Simulation summary

Compound; Symmetry; System; Theory; Remark; Result; measured
CoPt2Cu; P4/mmm; -; PET-OMat-S (machine-learned potential); -; lowest optical phonon at the zone centre (negative if imaginary) 78.76 cm⁻¹; -
BaAg2SiSe2Te2; C2, monoclinic; neutral Va_Ba center, 32-atom cell, from the pure elements; HSE; doubtful: it includes the strain energy of another functional's geometry; formation energy 5.78 eV; -
AuAg2; Immm; (100) surface, 7.1 Å film; r²SCAN+SOC; -; work function 4.43 eV; -
RbMgMnCl6; C2; (100) surface, 9.8 Å film; HSE; -; magnetic moment 0.44 μB per atom; -
ScNbPt2Sn2(100) slab; Pmn21, orthorhombic; 8.8 Å film; HSE; -; theoretical band gap 0.27 eV; -
CrNi5; P4/mmm, tetragonal; -; r²SCAN+rVV10; -; formation energy 0.07 eV per atom; -
CsBr3; R-3m, rhombohedral; -; GGA-PBEsol; -; "theoretical widest gap near the Fermi level 2.005 eV; theoretical gap between filled and empty levels 2.005 eV"; -
YAuGe; Cmc21, orthorhombic; -; HSE; -; volume 20.8 Å³ per atom; YAuGe (P63mc): volume = 20.52 Å³/atom (diffraction)
In2Sb4O8BrCl; I4/mmm, tetragonal; -; LDA; doubtful: it includes the strain energy of another functional's geometry; formation energy -1.61 eV per atom; -
MgZr3Rh4(11-20) slab; R-3m, rhombohedral; 9.1 Å film; HSE; -; work function 4.14 eV; -
TiPtSe4; C2/m, monoclinic; sheet, 1 layer; HSE06+BSE; -; "binding energy of the lowest direct exciton 0.511 eV; energy of the lowest bright exciton 0.892 eV"; -
IrN2; P21/c; (001) surface, 9.3 Å film; r²SCAN; doubtful; surface energy 0.35 J/m²; -
SrIn2O4; Fd-3m; S substituting for O, 1 in 16; r²SCAN; -; "lattice constant a 9.522 Å; mean distance from the doped site to its 4 nearest neighbours 2.635 Å; change in volume per atom 1.630 %"; -
Sn2Ge5Se3Te4; P1, triclinic; neutral Te_Sn center (next to 1 Se and 5 Te), 28-atom cell, from the pure elements; PET-OMAD-S (machine-learned potential); -; formation energy 0.89 eV; -
V2Pt(001) slab; Fmmm, orthorhombic; 5.9 Å film; HSE; -; work function 4.66 eV; -
YAlO3; Pnma; As substituting for Al, 1 in 8; HSE; -; "lattice constant a 5.416 Å; lattice constant b 7.433 Å; lattice constant c 5.203 Å; mean distance from the doped site to its 6 nearest neighbours 2.077 Å; change in volume per atom 3.401 %"; -